DFT results

formula	space group	case	measured	functional	remark	result
Bi1 Li2 S4 Sc1	C2/m	-	-	GGA-PBEsol	-	smallest interatomic separation 2.596 Å
CrTaO₄ (chromium tantalate)	Cmmm	(100)-oriented surface, 9.7 Å film	-	GGA-PBEsol	-	surface energy per unit area 1.7 J/m2
Y2ScGaN4	R3m	Pb substituting for Ga, 1 in 4	-	DFT-LDA	doubtful: it includes the strain energy of another functional's geometry	substitution energy E_sub 2.5 eV
B3 N2 P1(010)	Cm	5.3 Å film	-	PBE+D3(BJ)	-	ionization energy 5.3 eV
ordered GaTe₀.₁₂₅Se₀.₈₇₅	P3m1	neutral Se vacancy defect (Vac_Se) (site 5 of 7), 48-atom cell	-	optB88-vdW	-	calculated E_gap (HOMO-LUMO) 0.104 eV
CsCl-type TiRu	-	-	volume = 14.42 Å³/atom (diffraction)	PET-MAD-S 1.6 (machine-learned potential)	-	cell volume per atom 15 Å^3/atom
Pt1 Se1 Te1	P3̄m1	neutral Se-on-Te antisite (Se_Te), 24-atom cell	-	SCAN	-	near-Fermi-level density of states (DOS, window half-width ≈ 0.4 eV) 0.307 states/eV per atom
SrMgF₄ (strontium magnesium fluoride)	P4/mmm	-	SrMgF4 (P21): volume = 13.31 Å³/atom (298 K, diffraction)	GGA-PBEsol	-	cell volume per atom 13 Å^3/atom
In3Ga3P5As	P1	-	-	DFT-LDA	-	calculated energy band gap 0.4 eV
vacancy-ordered double perovskite cesium platinum iodide	-	Ga atom occupying a Pt lattice site (Ga_Pt), 1 in 4	-	GGA-PBEsol	doubtful	total spin moment per cell 0.408 μB; largest on-site spin moment 0.024 μB
Al2PSb	P3m1	-	-	GGA-PBEsol	-	cell volume per atom 25 Å^3/atom
Cd2SSe	P3m1	-	-	GGA-PBEsol	-	formation energy from the elements -0.6 eV atom⁻¹
Mo1 Pt2(001)	Immm	4.1 Å film	-	optB88-vdW	doubtful: it includes the strain energy of another functional's geometry	surface energy per unit area 2.5 J/m2
WGeSi	I4mm	neutral W-on-Ge antisite, 27-atom cell	-	GGA-PBE	-	near-Fermi-level density of states (DOS, window half-width ≈ 0.4 eV) 0.325 states/eV per atom
ordered Mg₀.₇₅Cd₀.₂₅H₂	Cmmm	-	-	PBE+D3(BJ)	doubtful: it includes the strain energy of another functional's geometry	formation energy from the elements 0.0 eV atom⁻¹
ordered SnS₀.₅Se₁.₅	Cm	-	-	r2SCAN+D3(BJ)	doubtful	electron effective mass 0.35 m_e
In1 Rb1 Te2(101)	I4/mcm	8.5 Å film	-	GGA-PBEsol	-	surface energy per unit area 0.3 J/m2
Ge2 S3 Sc2 Se2	P3m1	-	-	SCAN	doubtful: it includes the strain energy of another functional's geometry	mixing energy relative to Sc₂Ge₂Se₅ and Sc₂Ge₂S₅ in the P3̄m1 structure 14.80 meV/atom
Li1 Sb1 Sr1	Pnma	Si atom occupying a Sb lattice site (Si_Sb), 1 in 8	-	r²SCAN	-	calculated width of the largest electronic gap close to EF 0.844 eV; calculated E_gap (HOMO-LUMO) 0.000 eV
Sr4As2O	I4/mmm	Ba substituting for Sr (10-fold site), 1 in 20	-	PBEsol+D3(BJ)	doubtful: it includes the strain energy of another functional's geometry	substitution energy E_sub 0.0 eV
tetragonal silicon disulfide(110)	I4̄2d	11.4 Å film	-	TPSS	doubtful: it includes the strain energy of another functional's geometry	surface energy per unit area 0.5 J/m2
MgCd2ZnO4	P3m1	neutral Zn vacancy, 32-atom cell, from the pure elements	-	DFT-LDA	doubtful: it includes the strain energy of another functional's geometry	formation energy E_f 6.1 eV
Cu7 Pd1	Pmmm	neutral Cu vacancy defect (Vac_Cu) (site 1 of 4), 32-atom cell	-	r²SCAN	-	near-Fermi-level density of states (DOS, window half-width ≈ 0.4 eV) 0.299 states/eV per atom
Ge1 Ni1 Ti1 V1	Pmn2₁	-	-	optB88-vdW	-	cell volume per atom 14 Å^3/atom
ordered Mg₀.₅Zn₀.₅O	R3̄m	neutral Zn vacancy defect (Vac_Zn), 28-atom cell	Mg0.5Zn0.5O (alloy): band gap = 4.5 eV (film)	HSE	-	calculated width of the largest electronic gap close to EF 4.185 eV; calculated E_gap (HOMO-LUMO) 0.000 eV; total spin moment per cell 1.997 μB; largest on-site spin moment 0.196 μB
Co1 Mn2 Ni1 P2	Pmn2₁	-	-	GGA-PBEsol	-	cell volume per atom 11 Å^3/atom
Ge1 S1 Se1	P3m1	free-standing 2D crystal, 2 layers	-	MACE-MPA-0+D3(BJ) (machine-learned potential)	-	cleavage energy Ecl 0.5 J/m2
HfTiO4	Pmma	(100) surface, 3.9 Å film	-	r²SCAN	-	ionization energy 7.4 eV
Fe1 K1 Te2	C2/c	Ni atom occupying a Fe lattice site (Ni_Fe), under +3% of biaxial strain in the (010) plane, 1 in 8	-	r²SCAN	doubtful: it includes the strain energy of another functional's geometry	substitution energy E_sub 0.6 eV
ordered PdSe₁.₅S₀.₅	P2₁	Te atom occupying a S lattice site (Te_S), 1 in 4	-	rev-vdW-DF2	-	substitution energy E_sub 0.3 eV
ordered HgSe₀.₄Te₀.₆(112̄0)	R3m	4.5 Å film	-	GGA-PBEsol	-	surface energy per unit area 0.1 J/m2
Al1 As3 Ga2	P6₃mc	In atom occupying a Ga lattice site (In_Ga) (site 2 of 2), 1 in 12	-	DFT-LDA	-	calculated width of the largest electronic gap close to EF 0.483 eV; calculated E_gap (HOMO-LUMO) 0.483 eV